Compound  Symmetry  System  Method  Bulk modulus B [GPa]  observed
ZnGeN2  R-3m  +2.4% biaxial strain in the (0001) plane  GGA-PBEsol  181  -
FeB-type TiSi  -  -  GGA-PBEsol  156  -
GaAlN₂  R3̄m, #166  uniaxial [0001] strain of +0.8%  GGA-PBEsol  242  -
delafossite CuAlO₂  R3̄m, #166  -  PET-OMAD-S (machine-learned potential)  180  bulk modulus = 200 GPa (high-pressure X-ray diffraction)
Au₃Pb  Pm3̄m, #221  -  EAM (force field)  108  -
K₄CdSb₂  R3̄m, #166  -  PET-MAD-S 1.6 (machine-learned potential)  13  -
MgGeSe3  R-3  -  GGA-PBEsol  62  -
Ti₂RuCu  P4/mmm, #123  -  GGA-PBEsol  182  -
fcc Li  -  -  GGA-PBEsol  14  Li (phase not stated): bulk modulus = 11.6 GPa (measurement temperature between 1 and 300 K)
TaAgCo₂  P4/mmm, #123  -  GGA-PBEsol  232  -
wurtzite BN  -  -  GGA-PBEsol  387  bulk modulus = 400 GPa (wurtzite, 300 K)
BaGaSiH  Cm, #8  -  GGA-PBEsol  53  -